Calculated properties

According to DFT (PBE), a magnesium dopant on a silver site in Li2AgSn (F-43m) (substitution level 1/8) has a density of states N(E) averaged over approximately EF ± 0.4 eV of 0.255 states/eV per atom.
Measurements on bulk Al2O3 (hR10, R-3c) find a band gap of 8.7 eV (ceramic, >99% purity). According to PBE0@PBE, theta-Al2O3(110) (d_slab = 5.7 Å) has a calculated minimum direct band gap of 6.460 eV.
In the lab, VN (Fm-3m) shows a volume of 8.82 Å³/atom (293 K, diffraction). At the DFT (PBE) level, VN (F-43m) shows an atomic volume of 10.9 Å^3/atom.
At the hybrid DFT (HSE06) level, the (11-20) surface of Al2CTe (R3m) (7.2 Å film) shows a calculated minimum direct band gap of 1.584 eV.
At the DFT (r2SCAN) level, the (11-20) surface of GaSbP6 (R3m) (18.2 Å film) (remark: doubtful: it includes the strain energy of another functional's geometry) shows a surface formation energy of 0.33 J/m^2.
According to DFT (PBEsol), a hafnium dopant on a niobium site in NbAs (I4_1md) (substitution level 1/18) (remark: doubtful) has a calculated electronic gap between occupied and empty levels of 0.000 eV.
According to MACE-MPA-0 (machine-learned potential), InGaAlAsSb2 (C222) has a GH of 15.79 GPa, a polycrystalline Young's modulus (Hill) of 42.81 GPa, an ω_max(Γ) of the simulation cell of 234.4 cm⁻¹, an isotropic Poisson ratio (VRH) of 0.356, a longitudinal wave velocity of the polycrystalline aggregate of 3.393 km s⁻¹ and an aggregate shear-wave velocity VS of 1.604 km s⁻¹.
At the DFT (LDA) level, the (010) surface of TiTaSi4 (P21/m) (7.2 Å film) shows a density of states N(E) averaged over approximately EF ± 0.2 eV of 0.425 states/eV per atom.
Measurements on Li2AuGa (F-43m) find a = 6.188 Å. At the DFT (PBEsol) level, Li2AuGa (F-43m) shows a cell parameter a of 6.173 angstrom, a ρ_calc of 7.922 g/cm3, a nearest-neighbor distance averaged over all atoms of 2.673 angstrom and a min. internuclear distance of 2.673 angstrom.
According to DFT (LDA), GeC (Cm) has a calculated largest energy gap near the Fermi level of 2.165 eV and a calculated electronic gap between occupied and empty levels of 2.165 eV.
When ZrO2 (phase not stated) is measured, the electron affinity is 2.5 eV. At the hybrid DFT (HSE06) level, m-ZrO2(010) (d_slab = 5.2 Å) (remark: doubtful: the cell's symmetry or starting geometry may have kept it from a lower structure) shows a CBM depth below vacuum of 1.46 eV.
In experiments on MgSiN2 (wurtzite-type superstructure, orthorhombic, Pna21), the band gap is 5.6 eV (powder, X-ray absorption and emission spectroscopy). At the HSEsol level, MgSiN2 (P3m1) shows a calculated band gap of 2.72 eV.